DFT results

Calculations on D022 VPd3 (shear strain of +1.5% between the [100] and [001] directions) with GGA-PBEsol yield a lowest q = 0 optical phonon frequency ν_opt (minus sign if imaginary) of 149.5 cm⁻¹. Calculations on delafossite PdCoO2 (under 10 GPa) with HISS yield a theoretical electronic band gap of 0.0 eV. Experiment gives PdCoO2 (delafossite, R-3m) at ambient pressure a band gap of 0 eV (metallic, no gap). With r2SCAN0, we obtain for rhombohedral InAlO3 [R3m] ((11-20)-plane biaxial strain: -2.4%) a theoretical Eg^dir of 5.466 eV. Calculations on LiPS [P21/m] with LDA yield a formation energy of -0.7 eV per atom. Calculations on rhombohedral ordered Cd0.25Zn0.75O [R3m] ((11-20)-plane biaxial strain: -1.6%) with r²SCAN (remark: without LO-TO splitting) yield a highest optical phonon frequency at Γ of 595 cm⁻¹. Calculations on trigonal Cd2Zn4S3Se3 [P3m1] with rVV10 yield a theoretical electronic band gap of 0.5 eV. With r2SCAN+rVV10, we obtain for orthorhombic TiWB2 [Amm2] a formation energy of -0.8 eV per atom. With GGA-PBEsol, we obtain for tetragonal Ba2TlNbO6 [I4/m] a single-crystal elastic constant C11 of 210.0 GPa, a single-crystal elastic constant C12 of 87.85 GPa, a single-crystal elastic constant C13 of 104.1 GPa, a single-crystal elastic constant C33 of 228.0 GPa and a single-crystal elastic constant C44 of -0.45 GPa.